Calculated properties

compound  space group  system  method  remark  result  lab value
lithium sulfocyanate  Pmmn, #59  -  r2SCAN+rVV10  -  formation energy -0.41 eV per atom  -
Mg₂PdAs  Fm3̄m, #225  -  r2SCAN  -  formation energy -0.47 eV per atom  -
Pt₄ZnAlSi  P4/mmm, #123  -  r2SCAN  -  net magnetic moment μ 0.00 μB per atom  -
KAsH₂  P2₁/m, #11  -  r2SCAN+rVV10  -  atomic volume 20.6 Å^3/atom  -
Li₅Pt₃Sb₄  P4̄3m, #215  -  r2SCAN  -  D_calc 7.75 g/cm³; atomisation energy per atom 3.53 eV per atom; N(E_F) 0.42 per eV per atom  -
NaGeBr₃  R3̄, #148  -  r2SCAN  -  ω_max(Γ) without LO-TO splitting 212 cm^-1; dominant Raman peak position (120–400 cm⁻¹ window) 179 cm^-1; absolute Raman efficiency of the dominant line in the 120–400 cm⁻¹ window 777.2 10⁻⁹ per cm and steradian; total Raman efficiency S_tot in the 120–400 cm⁻¹ window without LO lines 1291.2 10⁻⁹ per cm and steradian; integrated intensity of the strongest Raman peak between 120 and 400 cm⁻¹ relative to the whole spectrum 25 %  -
LiSbF4  P21  -  PBEsol  -  D_calc 3.79 g/cm³  -
YRh2Si2  I4/mmm  -  r2SCAN  -  D_calc 7.17 g/cm³; decomposition energy ΔE_d (compound minus competing phases) -101 meV/atom; atomisation energy per atom 6.06 eV per atom; N(E_F) 0.44 per eV per atom  -
PdSnS  Pca2₁, #29  -  r2SCAN+rVV10  -  formation energy -0.57 eV per atom  -
Zr₅Ir₃N  P6₃/mcm, #193  -  r2SCAN  -  D_calc 11.27 g/cm³; decomposition energy ΔE_d (compound minus competing phases) 40 meV/atom; atomisation energy per atom 7.18 eV per atom; N(E_F) 0.72 per eV per atom  -
Cs3Ga8Pb  I-4m2  -  r2SCAN  -  formation energy -0.18 eV per atom  -
AgLuSe2  P3m1  -  r2SCAN+rVV10  -  D_calc 7.31 g/cm³; decomposition energy ΔE_d (compound minus competing phases) 28 meV/atom; atomisation energy per atom 4.62 eV per atom  AgLuSe2 (orthorhombic, AgErSe2 type, P212121): density = 7.64 g/cm³ (X-ray density)
thallous tetrafluoroborate  I4₁/amd, #141  -  r2SCAN  without LO-TO splitting  maximum zone-center phonon frequency (no LO-TO splitting) 1042 cm^-1  -
Li₂IrGa  F4̄3m, #216  -  PBEsol  -  resistivity anisotropy ρ_max/ρ_min 1.00; phonon contribution to the resistivity at T = 300 K along the best-conducting axis 6.75 uOhm cm; ρ(300 K) for 8 nm × 8 nm wire 21.3 uOhm cm; Drude scattering time τ at 300 K 16.7 fs; plasma frequency (PBEsol) 6.59 eV; electron-phonon resistivity at 77 K in the Ziman approximation 1.10 uOhm cm  -
K₂AgPdCl₅  P4/mmm, #123  -  r2SCAN  -  conduction-band effective mass 0.52 mₑ  -
BaCaCu₂Si₂  P3̄m1, #164  -  r2SCAN, from the optical spectrum  -  plasma frequency of the conduction electrons 4.77 eV  -
Y₂CS  R3̄m, #166  -  r2SCAN  -  D_calc 4.83 g/cm³; decomposition energy ΔE_d (compound minus competing phases) -44 meV/atom; atomisation energy per atom 6.24 eV per atom  -
SrTi₂SnO₆  R3m, #160  -  r2SCAN  -  r2SCAN high-frequency relative permittivity 6.10  -
SrB2C6  Fmm2  -  r2SCAN  -  D_calc 2.69 g/cm³; decomposition energy ΔE_d (compound minus competing phases) 7 meV/atom; atomisation energy per atom 6.88 eV per atom; N(E_F) 0.01 per eV per atom  -
Sm₂O₂(SO₄)  C2/c, #15  -  r2SCAN  -  atomic volume 12.5 Å^3/atom  -
Li2VO3  C2/m  -  derived from harmonic phonons (r2SCAN+U, with PBEsol+U's Born charges)  -  volumetric specific heat at 298 K from r2SCAN+U harmonic phonons 3.58 MJ/(m³·K)  -
zincblende cadmium(II) telluride  F4̄3m, #216  temperature: 300, bands: hse06, carriers: electrons, doping: 19  AMSET (r2SCAN's bands fitted to HSE06's, with spin-orbit coupling)  -  thermoelectric power from AMSET for 10¹⁹ electrons/cm³ at 300 K -74 uV/K; n-type PF_max at 300 K calculated with AMSET 6.4 μW/(cm K²); maximum n-type thermoelectric figure of merit at 300 K for an assumed κ_L 0.16  -
L11 silver antimony ditelluride  -  -  r2SCAN+rVV10  -  atomic volume 27.8 Å^3/atom  AgSbTe2 (P4/mmm): volume = 27.91 Å³/atom (293 K, diffraction)
Cs₂LiPS₄  Imm2, #44  -  r2SCAN  -  atomic volume 30.7 Å^3/atom  -
ZrIrBi  F4̄3m, #216  -  r2SCAN  -  net magnetic moment μ 0.00 μB per atom  -
Lu₂CBr₂  R3̄m, #166  -  r2SCAN+rVV10  -  computed VBM–CBM gap 1.11 eV  -
ScAu₄  P2₁/m, #11  -  r2SCAN  -  D_calc 15.50 g/cm³; atomisation energy per atom 4.08 eV per atom; N(E_F) 0.319 per eV per atom  -
rocksalt scandium monoselenide  Fm3̄m, #225  -  r2SCAN+rVV10  -  formation energy -1.83 eV per atom  -
Sc₃Se₃S  P6₃/m, #176  -  a learned potential, on a structure that the potential relaxed and DFT didn't  -  V_MLIP (MLIP-relaxed geometry, not DFT-relaxed) 24.87 Å^3/atom; E_f (MLIP energy and geometry, not DFT-relaxed) -1.923 eV per atom; MLIP energy above competing phases (MLIP-relaxed structure, no DFT relaxation) 84 meV/atom  -
BaPtSn  P-6m2  -  PBEsol  -  atomic volume 28.6 Å^3/atom  -
YTa₃S₆  P6̄2m, #189  temperature: 300  Boltzmann equation in PET-MAD, on a structure that the potential relaxed and DFT didn't  -  coherence fraction κ_C/κ_L at 300 K (MLIP, BTE) 1 %; four-phonon scattering fraction for heat-carrying phonons at 300 K (BTE, MLIP) 17 %; phonon mean free path at which the normalized cumulative κ_L reaches 0.5 (BTE with an MLFF, T = 300 K) 72.4 nm  -
FrBiF₆  R3̄, #148  -  r2SCAN  -  net magnetic moment μ 0.00 μB per atom  -